hexagonal Rb₄CuPBr₃ (P6̄m2) | RPBE | volume: 44.6 Å³/atom
tetragonal Co₂RhAl₃ (P4/mmm) | DFT (PBEsol) | near-Fermi-level density of states (DOS, window half-width ≈ 0.2 eV): 0.436 states/eV per atom | largest atomic spin magnetic moment: 0.000 Bohr magnetons
tetragonal WRe₃ (P4/mmm) | DFT (PBE) | calculated bandgap: 0.00 eV
trigonal WMo₂ReS₈ (P3m1) | DFT (PBE) | near-Fermi-level density of states (DOS, window half-width ≈ 0.4 eV): 0.256 states/eV per atom | largest atomic spin magnetic moment: 0.000 Bohr magnetons
trigonal GaAlAsP₃ (P3m1) | DFT (PBE) | near-Fermi-level density of states (DOS, window half-width ≈ 0.2 eV): 0.168 states/eV per atom
InNaO (P4/mmm), +0.75% biaxial strain in the (110) plane | DFT (PBEsol) | unit-cell edge length a: 3.352 Å | unit-cell parameter c: 4.478 Å | ρ_calc: 5.077 g/cm3 | average nearest-neighbor distance ⟨d_NN⟩: 2.278 Å | shortest Na–neighbor distance in the first coordination shell: 2.355 Å | longest Na–X distance (X = first-shell neighbor): 2.384 Å
rhombohedral PbHg₃Se₂Te₂ (R3m) | DFT (PBE) | volume: 28.1 Å³/atom
rhombohedral Ga₅AsSb₄ (R3m), -1% biaxial strain in the (10-10) plane | DFT (PBEsol) | volume: 27.0 Å³/atom
GaAlO3 (I4/mcm) | HSEsol | calculated bandgap: 1.90 eV; vs observed: GaAlO3 (alloy, R-3c): band gap = 6.45 eV (film, XPS energy-loss onset)
Rb4Br3Cl (Im-3m) | HSE06@PBE | calculated minimum direct band gap: 5.501 eV
rhombohedral AgAlGe₂O₆ (R3̄) | SevenNet-0 (machine-learned potential) | c11: 242.1 GPa | c12: 88.87 GPa | c13: 21.46 GPa | c33: 78.01 GPa | c44: -3.42 GPa
monoclinic BaPSe₃ (P2₁/c), -0.8% uniaxial strain along [001] | DFT (PBE) | volume: 30.1 Å³/atom; vs observed: unstrained BaPSe3 (P21/c): volume = 28.68 Å³/atom (diffraction)